Task: estimate the DFT (LDA) result for tetragonal WReO6 (P4/mmm, No. 123) (uniaxially strained by +2% along [001]).
Answer: density of states within about 0.2 eV of the Fermi level 0.171 states/eV per atom

Q: What does DFT (LDA) give for antiperovskite MnFe3N ([110] axis strained by -3%, remaining dimensions unchanged)?
A: The density of states within about 0.2 eV of the Fermi level is 1.404 states/eV per atom, the spin polarisation near the Fermi level is -15.70 % and the largest spin moment on one atom is 3.587 μB.

Q: What does DFT (PBEsol) give for tetragonal LaRhGe3 (I4mm, No. 107) ((110)-plane biaxial strain: -2.4%)?
A: The density of states within about 0.2 eV of the Fermi level is 0.349 states/eV per atom, the energy relative to the unstrained cell is 13.55 meV/atom and the mean in-plane stress, positive in tension is -4.678 GPa.

Q: What does PW91 give for cubic LiPd2Zn (Fm-3m, No. 225)?
A: The density of states within about 0.2 eV of the Fermi level is 0.174 states/eV per atom and the mean Fermi velocity is 10.53 10⁵ m/s.

Q: What does RPBE give for cubic perovskite SrMoO3?
A: The density of states within about 0.2 eV of the Fermi level is 0.379 states/eV per atom.

Q: What does DFT (PBEsol) give for orthorhombic RuB2 (Pmmn, No. 59) (uniaxially strained by -2.4% along [100])?
A: The density of states within about 0.2 eV of the Fermi level is 0.195 states/eV per atom, the energy relative to the unstrained cell is 6.589 meV/atom and the uniaxial stress, positive in tension is -10.50 GPa.

Q: What does DFT (PBEsol) give for Ba2FeWO6 double perovskite (Fm-3m, No. 225)?
A: The density of states within about 0.2 eV of the Fermi level is 0.233 states/eV per atom, the spin polarisation near the Fermi level is -100 % and the largest spin moment on one atom is 3.652 μB.
As measured, Ba2FeWO6 (I4/m) has an ordered moment of 3.49 μB (for Fe, 10 K, neutron powder diffraction).

Q: What does DFT (r2SCAN) give for a free-standing 2D crystal of Hf2Te3S3?
A: The density of states within about 0.2 eV of the Fermi level is 0.147 states/eV per atom.

Task: estimate the DFT (LDA) result for tetragonal EuAl4 (I4/mmm, No. 139).
Answer: density of states within about 0.2 eV of the Fermi level 0.406 states/eV per atom and largest spin moment on one atom 6.703 μB

Task: estimate the DFT (PBE) result for trigonal InBP2 (P3m1, No. 156) (in the GaBP2 lattice).
Answer: density of states within about 0.2 eV of the Fermi level 0.164 states/eV per atom and mean Fermi velocity 3.419 10⁵ m/s

Task: estimate the DFT (PBEsol) result for hexagonal MoSiC2 (P63mc, No. 186) (uniaxially strained by +2% along [0001]).
Answer: density of states within about 0.2 eV of the Fermi level 0.452 states/eV per atom, energy relative to the unstrained cell 5.138 meV/atom and uniaxial stress, positive in tension 7.523 GPa

Task: estimate the DFT (PBE) result for hexagonal CdTe (P63/mmc, No. 194).
Answer: density of states within about 0.2 eV of the Fermi level 0.215 states/eV per atom and mean Fermi velocity 4.525 10⁵ m/s

Q: What does DFT (r2SCAN) give for CuPt-ordered In2SbAs (R3m) (+1.2% biaxial strain in the (0001) plane) (remark: doubtful)?
A: The density of states within about 0.2 eV of the Fermi level is 0.017 states/eV per atom.

Task: estimate the DFT (r2SCAN) result for hexagonal WMoBi2I2 (P-6m2, No. 187).
Answer: density of states within about 0.2 eV of the Fermi level 0.972 states/eV per atom

Task: estimate the DFT (PBE) result for orthorhombic HfTiGe2 (Amm2, No. 38) ((001)-plane biaxial strain: +3%).
Answer: density of states within about 0.2 eV of the Fermi level 0.529 states/eV per atom, energy relative to the unstrained cell 21.26 meV/atom and mean in-plane stress, positive in tension 5.593 GPa

Task: estimate the DFT (PBE) result for a free-standing 2D crystal of Y2C2IBr (uniaxial strain of -1% parallel to the shortest primitive vector).
Answer: density of states within about 0.2 eV of the Fermi level 0.308 states/eV per atom, energy relative to the unstrained cell 0.989 meV/atom and uniaxial stress, positive in tension -1.006 N/m

Q: What does r²SCAN+rVV10 give for orthorhombic InB3N3Sb (Pmm2, No. 25)?
A: The density of states within about 0.2 eV of the Fermi level is 0.162 states/eV per atom.

Q: What does LDA (VWN) give for Pt2SSeTe2 (Pm) (+2% biaxial strain in the (001) plane)?
A: The density of states within about 0.2 eV of the Fermi level is 0.328 states/eV per atom.

Q: What does DFT (r2SCAN) give for monoclinic Co2SSb2O (Pm, No. 6) (remark: doubtful)?
A: The density of states within about 0.2 eV of the Fermi level is 0.121 states/eV per atom.

Q: What does rSCAN give for tetragonal RuNiAl3 (I4mm, No. 107) (at a pressure of 2.5 GPa)?
A: The density of states within about 0.2 eV of the Fermi level is 0.300 states/eV per atom.

Task: estimate the r²SCAN+rVV10 result for orthorhombic Nb2CrN3 (Immm, No. 71).
Answer: density of states within about 0.2 eV of the Fermi level 0.418 states/eV per atom, spin polarisation near the Fermi level 28.74 % and largest spin moment on one atom 2.833 μB

Q: What does LDA (VWN) give for orthorhombic W3Ta3PtAg (Pmmm, No. 47)?
A: The density of states within about 0.2 eV of the Fermi level is 0.857 states/eV per atom.

Q: What does DFT (PBEsol) give for rhombohedral AgNiAsCl (R3m, No. 160)?
A: The density of states within about 0.2 eV of the Fermi level is 0.576 states/eV per atom and the mean Fermi velocity is 3.443 10⁵ m/s.

Q: What does RPBE give for orthorhombic InBAsSb (Pmm2, No. 25)?
A: The density of states within about 0.2 eV of the Fermi level is 0.477 states/eV per atom and the mean Fermi velocity is 6.189 10⁵ m/s.

Q: What does SCAN give for trigonal Sn2GePb (P3m1, No. 156) (uniaxially strained by -3% along [0001])?
A: The density of states within about 0.2 eV of the Fermi level is 0.157 states/eV per atom, the mean Fermi velocity is 4.114 10⁵ m/s and the uniaxial stress, positive in tension is -2.210 GPa.

Task: estimate the PBE+SOC result for trigonal Ru3SiGe4 (P3m1, No. 156) ((0001)-plane biaxial strain: -0.75%).
Answer: density of states within about 0.2 eV of the Fermi level 0.728 states/eV per atom

Task: estimate the rev-vdW-DF2 result for PbGeBiAs (R3m).
Answer: density of states within about 0.2 eV of the Fermi level 0.366 states/eV per atom and mean Fermi velocity 9.507 10⁵ m/s

Q: What does DFT (PBEsol) give for TiGe (I-4m2)?
A: The density of states within about 0.2 eV of the Fermi level is 0.379 states/eV per atom.

Q: What does DFT (LDA) give for trigonal PbSi2C2Sn (P3m1, No. 156)?
A: The density of states within about 0.2 eV of the Fermi level is 0.295 states/eV per atom.

Task: estimate the DFT (LDA) result for orthorhombic SbBN2 (Pmmn, No. 59) (at a pressure of 1.5 GPa).
Answer: density of states within about 0.2 eV of the Fermi level 0.281 states/eV per atom

Task: estimate the DFT (PBE) result for CoAg (Cmmm).
Answer: density of states within about 0.2 eV of the Fermi level 1.113 states/eV per atom, mean Fermi velocity 3.145 10⁵ m/s, spin polarisation near the Fermi level -74.90 % and largest spin moment on one atom 1.838 μB

Q: What does DFT (PBE) give for monoclinic Ta2Nb2VN5 (C2/m, No. 12) (at a pressure of 3 GPa)?
A: The density of states within about 0.2 eV of the Fermi level is 0.477 states/eV per atom.